DFT results

orthorhombic SiS2 (space group Ibam) | PBE+D3 | m$_{e}$* 0.94 m0
HfGeO$_{4}$ (space group Cmmm) | LAK | m$_{e}$* 0.38 m0
ordered Hf$_{0.5}$Zr$_{0.5}$GeO$_{4}$ (space group C222) | r²SCAN | m$_{e}$* 0.55 m0
ScInAl$_{2}$As$_{4}$ (space group P3m1), +0.75% biaxial strain in the (0001) plane | LDA | m$_{e}$* 0.87 m0
NaMgBO$_{3}$ (space group C2/c), -0.5% uniaxial strain along [100] | GLLB-SC | m$_{e}$* 0.52 m0
MgIr$_{2}$O$_{4}$ (space group Fd-3m), +3% biaxial strain in the (001) plane | PBE (remark: doubtful) | m$_{e}$* 0.54 m0
RbNaAu6S4 (space group Cm) | PBEsol | m$_{e}$* 0.35 m0
HgZnPI (space group Pmm2), +2% biaxial strain in the (001) plane, other dimensions held | PBEsol | m$_{e}$* 0.15 m0
alpha-Ga2O3 (space group R-3c) | LDA | m$_{e}$* 0.23 m0; vs lab value: Ga2O3 (alpha (corundum, rhombohedral), R-3c): electron mass 0.297 m_e (film, in the basal plane, infrared ellipsometry)
CsRbHfI6 (space group F-43m) | PBEsol (remark: doubtful) | m$_{e}$* 0.92 m0
3R-MoS$_{2}$, +0.75% shear strain between [0001] and [11-20] | PBE+D3(BJ) (remark: doubtful: the result may have an error that comes from the set-up or the analysis) | m$_{e}$* 0.62 m0; vs lab value: MoS2 (P63/mmc): electron mass 0.85 m_e (approximate, electron-doped surface layer, density of order 1e13 cm-2, ARPES)
Ba$_{2}$AlNbO$_{6}$ (space group Fm-3m) | r²SCAN (remark: doubtful) | m$_{e}$* 1.10 m0
CsSrCl3 (space group P1) | revPBE+D3(BJ) | m$_{e}$* 0.44 m0
K$_{5}$AgS$_{3}$ (space group P-62m) | r²SCAN+rVV10 | m$_{e}$* 0.34 m0
GeInSbTe$_{4}$, 2D sheet, on the lattice of GeBiSbTe4 | PBE | m$_{e}$* 0.25 m0
B$_{2}$NP (space group P-6m2), at 1 GPa | LDA | m$_{e}$* 0.10 m0
CaZnSeTe (space group P3m1) | PBEsol | m$_{e}$* 0.13 m0
InGaAl2O6 (space group Cm), +0.75% shear strain between [001] and [010] | r²SCAN | m$_{e}$* 0.32 m0
Y3In5N8 (space group Cmm2) | rVV10 | m$_{e}$* 0.18 m0
cuprite Cu$_{2}$O | PBEsol+D3(BJ) | m$_{e}$* 0.94 m0; vs lab value: electron mass 0.99 m_e (cuprite, polaron mass, uncorrected)
Li$_{2}$GeTeO$_{6}$ (space group R3), -1% biaxial strain in the (0001) plane | PBE | m$_{e}$* 0.54 m0
ordered W$_{0.5}$Mo$_{0.5}$O$_{3}$ (space group Cmm2), -3% uniaxial strain along [001] | PBE (remark: doubtful) | m$_{e}$* 0.51 m0
B1 MgO | PBEsol+D3(BJ) | m$_{e}$* 0.34 m0
TaNbS$_{5}$ (space group Pmn2$_{1}$) | MS2 (remark: doubtful) | m$_{e}$* 0.95 m0